Q: What does SevenNet-0 (machine-learned potential) give for orthorhombic Ga2In2As3N (Fmm2)?
A: The bulk modulus is 47 GPa.

Task: estimate the PBE+D3(BJ) result for SbI3ClF7 (P1) (remark: doubtful).
Answer: volume 24 Å^3/atom

Q: What does HSE06@PBE give for the monoclinic MgCaO4 (001) surface (P21/c) (film 5.2 angstroms in thickness)?
A: The valence band maximum below the vacuum level is 6.0 eV.

Task: estimate the DFT-PBEsol result for rhombohedral ordered AlP0.5As0.5 (R3m).
Answer: volume 22 Å^3/atom

Task: estimate the DFT (LDA) result for a neutral V vacancy (next to 4 C and 2 N) in V4C3N (Pm-3m) (32-atom cell, from the pure elements) (remark: doubtful: it includes the strain energy of another functional's geometry).
Answer: formation energy E_f 4.0 eV

Q: What does MACE-MPA-0 (machine-learned potential) give for PtPdSi (I-4m2) (remark: doubtful)?
A: The bulk modulus is 165 GPa.

Task: estimate the DFT-PBE result for rhombohedral cesium trichlorogermanate (CsGeCl3) (R3m).
Answer: theoretical E_g 2.0 eV

Q: What does DFT-PBE give for the (100) surface of Y2Sc3N5 (C2/m) (19.1 Å film)?
A: The surface energy is 2.8 J/m².

Task: estimate the PET-OMat-S (machine-learned potential) result for the monoclinic Pb4S2SeTe (100) surface (C2/m) (film 21.1 angstroms in thickness).
Answer: surface energy 0.4 J/m²

Q: What does MACE-MPA-0 (machine-learned potential) give for a sodium substitutional on potassium (Na_K) in tetragonal potassium chloropalladite (K2PdCl4) (P4/mmm) (1 in every 8 substituted)?
A: The energy of substitution is 0.6 eV.

Task: estimate the LAK result for tetragonal Cu2LiNaSe2 (P4mm).
Answer: theoretical width of the largest electronic gap close to E_F 1.208 eV and theoretical HOMO-LUMO gap 1.208 eV

Task: estimate the DFT-r2SCAN result for a nickel substitutional on titanium (Ni_Ti) (site 1 of 2) in rhombohedral BST 50/50 (BaSrTi2O6) (R3m) (1 in every 8 substituted).
Answer: energy of substitution 8.6 eV

Q: What does PBE+D3(BJ) give for rhombohedral BiSbI6 (R3) (remark: without LO-TO splitting)?
A: The highest optical phonon frequency at Γ is 151 cm-1.

Task: estimate the DFT-r2SCAN result for L1₂-ordered Pt3Ag.
Answer: volume 16 Å^3/atom
In the lab, Pt3Ag (Pm-3m) shows a volume of 14.83 Å³/atom (diffraction).

Q: What does DFT-PBE give for the orthorhombic Al2Ni (001) surface (Immm) (film 8.0 angstroms in thickness)?
A: The surface energy is 1.5 J/m².

Task: estimate the DFT-PBE result for the (110) surface of zinc-blende SiGe (F-43m) (4.0 Å film, hydrogen-capped).
Answer: valence band maximum below the vacuum level 5.0 eV